First-principles data

| compound | symmetry | method | result | measured |
|---|---|---|---|---|
| Zr2N2O | C2/m | HSE06 | theoretical lowest direct bandgap 3.728 eV | - |
| Na2MgZnAs2 | P-4m2 | PBEsol | B0 39 GPa | - |
| V2AlC | R-3m | RPA@r2SCAN | ΔHf -0.45 eV per atom | V2AlC (P63/mmc): formation enthalpy -188.3 kJ/mol, or -0.4879 eV/atom (298 K, from measured equilibrium temperature) |
| LaRh2NiB | P4/mmm | LDA | theoretical VBM–CBM gap 0.00 eV | - |